First-principles data

1. Al7Ga2Mn8Sn (P4/nmm): r2SCAN largest atomic moment 3.34 μB, magnetisation 0.00 T, size of the spin polarisation at Fermi level 0.00 %, lead of parallel spins over the best other order -43 meV per magnetic atom
2. CoRuSi2 (P21): r2SCAN (remark: the magnetic order is undecided) largest atomic moment 1.05 μB, magnetisation 0.00 T, lead of parallel spins over the best other order -1 meV per magnetic atom
3. Ge6Ni23Se4 (Amm2): r²SCAN+rVV10 largest atomic moment 0.20 μB, magnetisation 0.00 T, size of the spin polarisation at Fermi level 0.00 %
4. Mn2TiV2 (I4/mmm): r2SCAN largest atomic moment 1.45 μB, magnetisation 0.00 T, size of the spin polarisation at Fermi level 0.00 %, lead of parallel spins over the best other order -6 meV per magnetic atom
5. N6Y5Zr (P63/mmc): r2SCAN (remark: the magnetic order is undecided) largest atomic moment 0.20 μB, magnetisation 0.00 T, size of the spin polarisation at Fermi level 0.00 %, lead of parallel spins over the best other order -1 meV per magnetic atom
6. CrGe3Te5 (P3m1): r²SCAN+rVV10 (remark: the magnetic order is undecided) largest atomic moment 3.19 μB, magnetisation 0.00 T, size of the spin polarisation at Fermi level 0.00 %, lead of parallel spins over the best other order -1 meV per magnetic atom
7. MoO6Si2 (C2/c): r²SCAN+U largest atomic moment 1.09 μB, magnetisation 0.21 T, lead of parallel spins over the best other order 1 meV per magnetic atom
8. MoTe4Ti (Pm): r²SCAN+D4 largest atomic moment 0.87 μB, magnetisation 0.00 T, size of the spin polarisation at Fermi level 0.00 %, lead of parallel spins over the best other order -34 meV per magnetic atom
9. CoRu3Sc4 (I4/mmm): r2SCAN largest atomic moment 1.32 μB, magnetisation 0.00 T, size of the spin polarisation at Fermi level 0.00 %, lead of parallel spins over the best other order -81 meV per magnetic atom
10. Fe13SnY6 (I4/mcm): r2SCAN (remark: the magnetic order is undecided) largest atomic moment 2.87 μB, magnetisation 0.00 T, size of the spin polarisation at Fermi level 0.00 %, lead of parallel spins over the best other order -2 meV per magnetic atom
11. Tl2Cr2O7 (thallium dichromate) (R3m): r2SCAN largest atomic moment 2.04 μB, magnetisation 0.37 T, size of the spin polarisation at Fermi level 94 %, lead of parallel spins over the best other order 6 meV per magnetic atom
12. Co5Ga4Sb2 (C2/m): r2SCAN largest atomic moment 0.84 μB, magnetisation 0.00 T, size of the spin polarisation at Fermi level 0.00 %, lead of parallel spins over the best other order -19 meV per magnetic atom
13. AlFeIr2 (Fm-3m): r2SCAN largest atomic moment 3.42 μB, magnetisation 0.98 T, size of the spin polarisation at Fermi level 72 %, lead of parallel spins over the best other order 91 meV per magnetic atom
14. half-Heusler CoSnTi: r2SCAN largest atomic moment 1.03 μB, magnetisation 0.00 T, size of the spin polarisation at Fermi level 0.00 %, lead of parallel spins over the best other order -21 meV per magnetic atom; vs experiment: saturation moment per atom = 0.119 μB (C1_b half-Heusler)
15. Gd4O12Ti3 (P21/c): r2SCAN (remark: the magnetic order is undecided) largest atomic moment 6.85 μB, magnetisation 0.00 T, lead of parallel spins over the best other order -1 meV per magnetic atom
16. marcasite lithium superoxide: r²SCANh largest atomic moment 0.29 μB, magnetisation 0.00 T, lead of parallel spins over the best other order -36 meV per magnetic atom
17. GeOSr3 (R-3): r²SCAN+rVV10 (remark: the magnetic order is undecided) largest atomic moment 0.12 μB, magnetisation 0.00 T, size of the spin polarisation at Fermi level 97 %
18. Ce6InO12 (P-3m1): r2SCAN (remark: the magnetic order is undecided) largest atomic moment 0.38 μB, magnetisation 0.04 T, size of the spin polarisation at Fermi level 96 %, lead of parallel spins over the best other order 0.0 meV per magnetic atom
19. Nb3S8W (Pm): r²SCAN+rVV10 (remark: the magnetic order is undecided) largest atomic moment 0.41 μB, magnetisation 0.03 T, size of the spin polarisation at Fermi level 27 %, lead of parallel spins over the best other order 0.0 meV per magnetic atom
20. CaMg7Ni2O10 (C2/m): r2SCAN largest atomic moment 1.57 μB, magnetisation 0.00 T, lead of parallel spins over the best other order -164 meV per magnetic atom
21. C20CsSc26 (Fm-3m): r2SCAN (remark: the magnetic order is undecided) largest atomic moment 0.14 μB, magnetisation 0.03 T, size of the spin polarisation at Fermi level 4 %
22. HNb4Se8 (P63/mmc): r²SCAN+rVV10 largest atomic moment 0.44 μB, magnetisation 0.00 T, lead of parallel spins over the best other order -43.6 meV per magnetic atom
23. CeCoSi2 (Cmcm): r2SCAN (remark: the magnetic order is undecided) largest atomic moment 0.35 μB, magnetisation 0.00 T, size of the spin polarisation at Fermi level 0.00 %, lead of parallel spins over the best other order -2 meV per magnetic atom
24. La4O3Sr3 (I4/mmm): r²SCAN+rVV10 (remark: the magnetic order is undecided) largest atomic moment 0.13 μB, magnetisation 0.04 T, size of the spin polarisation at Fermi level 16 %
25. pyrochlore O7Tm2V2: HSE06 (remark: 4f moments left out) largest atomic moment 0.82 μB, magnetisation 0.19 T, lead of parallel spins over the best other order 5 meV per magnetic atom
26. KZr2O2N (R-3m): r2SCAN largest atomic moment 0.11 μB, magnetisation 0.04 T, size of the spin polarisation at Fermi level 48 %, lead of parallel spins over the best other order 5 meV per magnetic atom
27. As8Ca3Fe8La (P222): r2SCAN largest atomic moment 2.85 μB, magnetisation 0.00 T, size of the spin polarisation at Fermi level 0.00 %, lead of parallel spins over the best other order -115 meV per magnetic atom
28. Co2LaO8PrSrTh (Cm): HSE06 (remark: 4f moments left out) largest atomic moment 2.51 μB, magnetisation 0.00 T, lead of parallel spins over the best other order -58 meV per magnetic atom
29. BaFe2Sb2Sc4 (P4/mmm): r2SCAN largest atomic moment 2.45 μB, magnetisation 0.00 T, size of the spin polarisation at Fermi level 0.00 %, lead of parallel spins over the best other order -26 meV per magnetic atom
30. Ba3NiNb2O9 (P63/mmc): PBEsol largest atomic moment 1.55 μB, magnetisation 0.00 T, lead of parallel spins over the best other order -2 meV per magnetic atom; vs experiment: Ba3NiNb2O9 (P-3m1): saturation moment per atom = 0.1467 μB (polycrystal, in a saturating field, 1.4 K, high-field DC magnetization); Ba3NiNb2O9 (P-3m1): ordered moment = 1.81 μB (for Ni, 2 K, neutron powder diffraction)
31. CsCu2PaSe4 (Amm2): r2SCAN (remark: the magnetic order is undecided) largest atomic moment 0.08 μB, magnetisation 0.00 T, size of the spin polarisation at Fermi level 67 %, lead of parallel spins over the best other order 1.2 meV per magnetic atom
32. BCo2NiSc (P4/mmm): r2SCAN largest atomic moment 1.20 μB, magnetisation 0.00 T, size of the spin polarisation at Fermi level 0.00 %, lead of parallel spins over the best other order -45 meV per magnetic atom